* InBiS3 (space group Cmc2_1, no. 36): r²SCAN+D3(BJ) volume 25.1 Å³ per atom
* ZrPt2Ni (space group P4/mmm, no. 123): PBEsol volume 14.9 Å³ per atom
* Li2O (space group Pnma, no. 62), -2.4% biaxial strain in the (001) plane: r²SCAN+D3(BJ)-ATM volume 7.1 Å³ per atom [experiment: unstrained Li2O (Fm-3m): volume = 8.23 Å³/atom (diffraction)]
* MoPt4 (space group I4/m, no. 87), -1% biaxial strain in the (001) plane: MEAM (force field) volume 14.8 Å³ per atom
* InGaPBi (space group P3m1, no. 156): SevenNet-l3i5 (machine-learned potential) volume 29.8 Å³ per atom
* Ti2SbP (space group P6_3/mmc, no. 194): rSCAN volume 17.9 Å³ per atom
* HfTiSi (space group I4/mmm): PET-OMat-S (machine-learned potential) volume 17.2 Å³ per atom
* LaNiGa (space group P-6m2, no. 187): AM05 volume 20.5 Å³ per atom [experiment: LaNiGa (P21/c): volume = 20.64 Å³/atom (diffraction)]
* Ga3AlSeTe5 (space group Cm, no. 8): r2SCAN volume 31.4 Å³ per atom
* HfTa2N (space group P4/nmm), at 4 GPa: HSE06 volume 14.9 Å³ per atom
* MgAl2TiO6 (space group R3, no. 146), -1.2% uniaxial strain along [0001]: r2SCAN volume 9.2 Å³ per atom
* YAg5Sb (space group P4/mmm): LDA volume 20.2 Å³ per atom
* Li2SiSe3 (space group Imm2, no. 44): r2SCAN volume 22.7 Å³ per atom
* TiNbCu2Si4 (space group P4mm, no. 99): r2SCAN volume 13.8 Å³ per atom
* Cu2Pt (space group Cmcm, no. 63): BEEF-vdW volume 13.6 Å³ per atom
* K2HSI (space group P21/m): MACE-MPA-0+D3(BJ) (machine-learned potential) volume 29.6 Å³ per atom